Experiment gives KI (Fm-3m) a volume of 43.78 Å³/atom (diffraction). When the potassium iodide KI in #225 is calculated with RPBE, the volume is 51.2 Å^3/atom.